First-principles data

Compound & Space group & System & Functional & Remark & Result & expt. \\
\hline
Ca2Cu4Te3Se & Cm, monoclinic & - & DFT-HSE06 & - & cell length a 16.11 Å; b-axis lattice constant 4.324 Å; unit-cell parameter c 7.488 Å; D_calc 5.706 g/cc; nearest-neighbor distance averaged over all atoms 2.657 Å; conventional unit cell angle β 117.4 degrees & - \\
tetragonal Nb4N3 & - & - & DFT-r2SCAN & - & cell length a 4.396 Å; unit-cell parameter c 8.615 Å; D_calc 8.252 g/cc; nearest-neighbor distance averaged over all atoms 2.173 Å & a = 4.386, c = 8.683 Å (γ); NbN0.75 (alloy, tetragonal, I4/mmm): density 8.32 g/cm³ (300 K, 42.9 at.% N) \\
Ni4TeS3 & Pm, monoclinic & uniaxially strained by +0.75% along [100] & r²SCAN+rVV10 & - & cell length a 6.307 Å; b-axis lattice constant 3.615 Å; unit-cell parameter c 6.384 Å; D_calc 5.561 g/cc; nearest-neighbor distance averaged over all atoms 2.202 Å; minimum first-shell distance around Te 2.445 Å & - \\
Rb2HfCl2I4 & C2/m, monoclinic & uniaxially strained by -0.5% along [100] & DFT-HSE06 & - & cell length a 13.12 Å; b-axis lattice constant 8.280 Å; unit-cell parameter c 6.851 Å; D_calc 4.226 g/cc; nearest-neighbor distance averaged over all atoms 2.866 Å; minimum first-shell distance around Cl 2.426 Å & - \\
GeS2 & P42/nmc, tetragonal & - & r²SCAN+D3(BJ) & - & cell length a 3.472 Å; unit-cell parameter c 10.99 Å; D_calc 3.426 g/cc; nearest-neighbor distance averaged over all atoms 2.233 Å & a = 3.469, c = 10.975 Å (powder, Rietveld refinement); GeS2 (phase not stated): density 2.94 g/cm³ (287 K) \\
NbNi2 & Immm, orthorhombic & (001) plane strained biaxially by +3.6% & DFT-r2SCAN & - & cell length a 2.905 Å; b-axis lattice constant 3.614 Å; unit-cell parameter c 7.671 Å; D_calc 8.672 g/cc; nearest-neighbor distance averaged over all atoms 2.538 Å; minimum first-shell distance around Ni 2.538 Å & - \\
Ni2AgZn & Fm-3m, cubic & at a pressure of 16 GPa & DFT-r2SCAN & - & cell length a 5.721 Å; D_calc 10.31 g/cc; nearest-neighbor distance averaged over all atoms 2.477 Å; avg. NN distance at the Ni site (8 neighbors) 2.477 Å & - \\
Hf4GaSi & I422, tetragonal & - & DFT-r2SCAN & - & cell length a 6.628 Å; unit-cell parameter c 5.208 Å; D_calc 11.78 g/cc; nearest-neighbor distance averaged over all atoms 2.751 Å; mean nearest-neighbour (NN) distance of silicon for a coordination number of 10 2.781 Å & - \\
ScTiP & P4/nmm, tetragonal & - & DFT-r2SCAN & - & cell length a 3.752 Å; unit-cell parameter c 7.080 Å; D_calc 4.124 g/cc; nearest-neighbor distance averaged over all atoms 2.656 Å & - \\
ZnCN2 & R-3m & - & DFT-r2SCAN & - & cell length a 3.238 Å; unit-cell parameter c 14.00 Å; D_calc 4.131 g/cc; nearest-neighbor distance averaged over all atoms 1.462 Å & - \\
MgTe & P42/mnm, tetragonal & at a pressure of 0.5 GPa & DFT-r2SCAN & - & cell length a 7.741 Å; unit-cell parameter c 4.634 Å; D_calc 3.633 g/cc; nearest-neighbor distance averaged over all atoms 2.768 Å; minimum first-shell distance around Mg 2.768 Å; first-shell Mg bond distance (max.) 2.805 Å & MgTe (wurtzite, P63mc) at ambient pressure: density 3.85 g/cm³ \\
BiSbSTeSe & Cm, monoclinic & (100) plane strained biaxially by -1% & r²SCAN+D3(BJ) & - & cell length a 20.23 Å; b-axis lattice constant 4.075 Å; unit-cell parameter c 7.099 Å; D_calc 6.490 g/cc; nearest-neighbor distance averaged over all atoms 2.801 Å; minimum first-shell distance around Se 2.686 Å & - \\
BaSrCaFeO6 & F-43m, cubic & - & DFT-r2SCAN & - & cell length a 8.140 Å; D_calc 5.133 g/cc; nearest-neighbor distance averaged over all atoms 2.084 Å & - \\
XeF2 & I4/mmm & at 2 GPa & HSE06+D3 & - & cell length a 4.118 Å; unit-cell parameter c 6.994 Å; D_calc 4.741 g/cc; nearest-neighbor distance averaged over all atoms 1.994 Å; minimum first-shell distance around F 1.994 Å; first-shell F bond distance (max.) 1.994 Å & XeF2 (body-centered tetragonal, I4/mmm) at ambient pressure: a = 4.315, c = 6.995 Å; XeF2 (solid, I4/mmm) at ambient pressure: density 4.3 g/cm³ (tetragonal) \\
Sr2CrNbO6 & C2/m, monoclinic & uniaxially strained by +1% along [010] & DFT-HSE06 & not the ground state & cell length a 9.608 Å; b-axis lattice constant 5.614 Å; unit-cell parameter c 5.558 Å; D_calc 5.651 g/cc; nearest-neighbor distance averaged over all atoms 2.096 Å; minimum first-shell distance around Sr 2.596 Å & - \\
TeO2 & Fdd2 & - & DFT-r2SCAN & doubtful: two programs disagree under PBEsol & cell length a 8.208 Å & - \\